DFT results

InGa2BSb4 (P3m1) / DFT (PBE) / formation energy 0.2 eV per atom
ordered AlP0.75As0.25 (Amm2) / PET-OMAD-S+D3(BJ) (machine-learned potential) / formation energy -0.5 eV per atom
PtPdGeSi (Cc) / DFT (PBEsol) / formation energy -0.6 eV per atom
Al4B4P5As3 (P3m1) / DFT (r2SCAN) (remark: doubtful: it includes the strain energy of another functional's geometry) / formation energy -0.2 eV per atom
CrNb3C2N2 (P-6m2) / DFT (PBE) (remark: not the ground state) / formation energy -0.5 eV per atom
Li3InGa2S6, two-dimensional crystal / DFT (PBEsol) / formation energy -0.8 eV per atom
ScBa2BiO6 (P4/mmm) / MACE-MPA-0 (machine-learned potential) / formation energy -2.5 eV per atom
GeSe2 (Pa-3) / rev-vdW-DF2 / formation energy -0.1 eV per atom [observed: GeSe2 (P21/c): formation enthalpy = -102 kJ/mol (by combustion calorimetry in fluorine)]